## MgAl2O4 spinel [Fd-3m], -3% biaxial strain in the (001) plane
PBEsol results
mean atomic volume: 9 Å^3/atom
measured: unstrained MgAl2O4 (Fd-3m): volume = 9.42 Å³/atom (diffraction)

## 3C-SiC [F4̄3m], at 5 GPa
Tersoff (force field) results
mean atomic volume: 10 Å^3/atom
measured: SiC (F-43m) at ambient pressure: volume = 10.35 Å³/atom (diffraction)